Computed values

crystal; space group; case; functional; remark; result; expt.
Ba6Fe8S15; I4/m, #87; (101) face, terminated by S over BaFeS2; r²SCAN; -; E_vac − EF 3.99 eV; -
α-Al2O3; R-3c; Si on Al's site next to a vacancy of Al; r²SCAN; "Si_Al–v_Al(-4) may not be converged; Si_Al–v_Al can rearrange into a lower defect"; metastable (3-/4-) transition level above the valence band 6.84 eV; -
SnIrS4; C2/m, #12; -; r2SCAN+rVV10; -; total ms (with SOC) 0.00 μB per formula unit; -
baddeleyite titanium(IV) oxide; -; (010) face, terminated by half a plane of O over O, from the bulk band edges; HSE06; -; valence band maximum below the vacuum level 8.81 eV; TiO2 (phase not stated): ionisation energy 7.3 eV
stannous telluride; Pnma, #62; O_Te defect, in the growth environment that most promotes this defect; r2SCAN+rVV10 with HSE06 band edges; -; E_form (EF at midgap) 1.10 eV; -
SrCa5O6; C2/m, #12; F_O defect, 8j site at (0.24, 0.33, 0.75), most favorable growth conditions for the defect; r2SCAN with HSE06 band edges; -; E_form (EF at midgap) -0.79 eV; -
Y2Cu(SO4)2(TeO3)2; P-1, #2; V_Cu× defect, Cu-rich chemical potentials; r²SCAN; -; formation energy E_f 3.13 eV; -
Ag2AlBSe4; I-4; Si on Al's site, in the growth that favours it most; r2SCAN with HSE06 band edges; -; "formation energy in the +1 charge state with the Fermi level at the valence band maximum 0.16 eV; formation energy in the 0 charge state with the Fermi level at the valence band maximum 2.14 eV; formation energy in the -1 charge state with the Fermi level at the valence band maximum 3.62 eV; formation energy in the -2 charge state with the Fermi level at the valence band maximum 6.59 eV; formation energy in the -3 charge state with the Fermi level at the valence band maximum 9.02 eV"; -
SrZn2; Imma; (011) surface, ending in Sr over Zn; r²SCAN; -; Sr surface-atom displacement along the outward normal, referenced to the slab center 0.11 Å; -
gallium monoselenide; C2/m, #12; -; r2SCAN+rVV10; -; atomic volume 25.0 Å³ per atom; GaSe (P63/mmc): volume 24.24 Å³/atom (diffraction)
MgSn(BO3)2; R-3, #148; O_i defect, in the growth environment that most promotes this defect; r2SCAN with HSE06 band edges; further charges may be stable; E_form (EF at midgap) 3.90 eV; -
wurtzite AlN; P63mc; Hf on Al's site next to O on N's site; HSE06; -; "(2+/+) double donor level above the valence band 4.00 eV; (2+/+) double donor level below the conduction band 1.60 eV; (+/0) donor level above the valence band 4.20 eV; (+/0) donor level below the conduction band 1.40 eV; (0/-) acceptor level above the valence band 4.87 eV; (0/-) acceptor level below the conduction band 0.73 eV"; -
cadmium formate dihydrate; P21/c, #14; (010) face, terminated by HO over O, from the bulk band edges; HSE06; -; E_vac − E_CBM 1.56 eV; -
YAlSi; Cmcm, #63; (010) face, terminated by Y over Si; r²SCAN; -; Y surface-atom displacement along the outward normal, referenced to the slab center -0.22 Å; -
double perovskite Sr2CaIrO6; -; (10-1) face, terminated by O over O and O; r²SCAN; -; m_loc of the uppermost Ir sites 1.00 Bohr magnetons; -
barium hypomanganate; R-3m, #166; -; r2SCAN+U; -; "energy above the ground-state hull 0.0 meV per atom; crystallographic density Dx 5.33 g cm⁻³"; density 5.25 g/cm³
ScCu2; I4/mmm, #139; (110) face, terminated by ScCu2 over ScCu2; r²SCAN; -; directionally averaged tensile surface stress 2.0 N/m; -
Ba3Sn2P4; P21/c, #14; V_Sn defect, site multiplicity 4, Wyckoff letter e, coordinates 0.35 0.62 0.41; r2SCAN+rVV10 with HSE06 band edges; further charges may be stable; "zero-phonon energy for hole capture at a centre of charge 0 0.79 eV; structural relaxation energy after a defect of charge 0 captures a hole 0.32 eV; ⟨ħω⟩ (h⁺ capture, initial q = 0) 24 meV; Huang–Rhys factor S (lower bound, hole capture, q = 0) 13.5; classical activation barrier to radiationless hole capture at a centre of charge 0 0.17 eV; peak photon energy emitted if hole capture by the 0 charge state is radiative 0.46 eV"; -
SrAg2GeF8; P2/m, #10; (101) face, terminated by F over F, from the bulk band edges; r²SCAN; -; E_vac − E_CBM 4.23 eV; -
Ag2CdSiS4; Pmn21, #31; -; r²SCAN; -; atomic volume 22.2 Å³ per atom; -
HgGa4As4Se; R3m, #160; (11-20) face, terminated by HgGa4As4Se over HgGa4As4Se; r2SCAN+rVV10; -; E_surf 0.70 J/m²; -
fergusonite lanthanum orthoniobate; C2/c, #15; V_O defect, frac. coords [0.15, 0.29, 0.66], Wyckoff symbol 8f; r2SCAN with HSE06 band edges; further charges may be stable; "(2+/+) double donor level above the valence band 3.65 eV; (2+/+) double donor level below the conduction band 1.72 eV; (+/0) donor level above the valence band 3.85 eV; (+/0) donor level below the conduction band 1.51 eV"; -
ordered Bi2Se1.5S1.5; Pmc21, #26; S_Bi defect, 2b (0.5 0.21 0.65), allowed μi giving the lowest defect E_form; r2SCAN+rVV10 with HSE06 band edges; further charges may be stable; "formation energy in the +1 charge state with the Fermi level at the valence band maximum 0.30 eV; formation energy in the 0 charge state with the Fermi level at the valence band maximum 1.27 eV; formation energy in the -1 charge state with the Fermi level at the valence band maximum 2.20 eV"; -
IrP3O9; P-1; O vacancy, site 2i at 0.33 0.88 0.07; HSE06; further charges may be stable; "(0/-) acceptor level above the valence band 3.17 eV; (0/-) acceptor level below the conduction band 1.06 eV"; -